Computed values

Cu3Zn2Ga3S8 [P222, orthorhombic]; r2SCAN; energy of formation: -0.77 eV/atom
K4Sb3AsO12 [R-3m, rhombohedral]; r2SCAN; energy of formation: -1.68 eV/atom
YBiO2Cl2 [P4mm, tetragonal]; r2SCAN+rVV10; energy of formation: -2.51 eV/atom
CuVF8 [P21, monoclinic]; r2SCAN+U; energy of formation: -2.33 eV/atom
LuRuB2 [Pnma, orthorhombic]; PBE; energy of formation: -0.64 eV/atom
K3Sc4NbO10 [P1, triclinic]; r2SCAN+rVV10; energy of formation: -3.21 eV/atom
KTcF6 [R-3, rhombohedral]; r2SCAN; energy of formation: -2.60 eV/atom
Ni4Be3B [Im-3m, cubic]; r2SCAN; energy of formation: -0.35 eV/atom
AlSb [R-3m, rhombohedral]; PBE; energy of formation: -0.08 eV/atom; vs expt.: AlSb (F-43m): formation enthalpy = -50.4 kJ/mol (298 K, tabulated standard enthalpy)
CsBaFe4As4 [Cmmm, orthorhombic]; r2SCAN; energy of formation: -0.51 eV/atom
Ra2LaOsO6 [Fm-3m, cubic]; PBE0; energy of formation: -2.46 eV/atom
CaGaSiH [P3m1, trigonal]; r2SCAN; energy of formation: -0.46 eV/atom
MgSn2As2 [R-3m, rhombohedral]; r2SCAN; energy of formation: -0.26 eV/atom
MgIr2Se4 [Fd-3m, cubic]; r2SCAN; energy of formation: -0.64 eV/atom
LuInIr2S6 [R3, rhombohedral]; r2SCAN; energy of formation: -0.91 eV/atom
LuO(OH) [Pnma, orthorhombic]; r2SCAN; energy of formation: -2.68 eV/atom
HgMn4Te4 [I4/mmm, tetragonal]; r2SCAN+rVV10; energy of formation: -0.47 eV/atom
Na5InO4 [P-4m2, tetragonal]; r2SCAN; energy of formation: -1.52 eV/atom
elpasolite Cs2NaScBr6; HSE06; energy of formation: -1.95 eV/atom
Hg2O [Cmcm, orthorhombic]; PBEsol; energy of formation: -0.20 eV/atom
MnThF6 [Fm-3m, cubic]; r2SCAN+U; energy of formation: -3.80 eV/atom
Cs3Sc3Mo2S10 [C2/m, monoclinic]; r2SCAN+rVV10; energy of formation: -1.56 eV/atom
(Se7S)(SCl2)(SeCl2) [P1, triclinic]; r2SCAN+rVV10; energy of formation: -0.11 eV/atom
MgCN2 [C2/m, monoclinic]; r2SCAN; energy of formation: -0.73 eV/atom; vs expt.: MgCN2 (R-3m): formation enthalpy = -60.3 kcal/mol, or -0.654 eV/atom (298 K)
GdScTl [P63/mmc]; r2SCAN; energy of formation: -0.34 eV/atom
Cu2O(SO4) [C2/m, monoclinic]; r2SCAN+rVV10; energy of formation: -1.12 eV/atom; vs expt.: formation enthalpy = -223.8 kcal/mol (single crystal, 298 K)
Rb3IrO2 [P42/mnm, tetragonal]; r2SCAN; energy of formation: -1.02 eV/atom
Ba2ZnWO6 [Fm-3m, cubic]; r2SCANh; energy of formation: -2.70 eV/atom
K2Ti6O13 [Cm, monoclinic]; r2SCAN+rVV10; energy of formation: -3.20 eV/atom
NaScP2S6 [Fdd2, orthorhombic]; r2SCAN; energy of formation: -1.02 eV/atom
NaPdBr3 [R-3, rhombohedral]; r2SCAN+rVV10; energy of formation: -0.87 eV/atom
PuVH9 [P-6m2, hexagonal]; r2SCAN; energy of formation: -0.10 eV/atom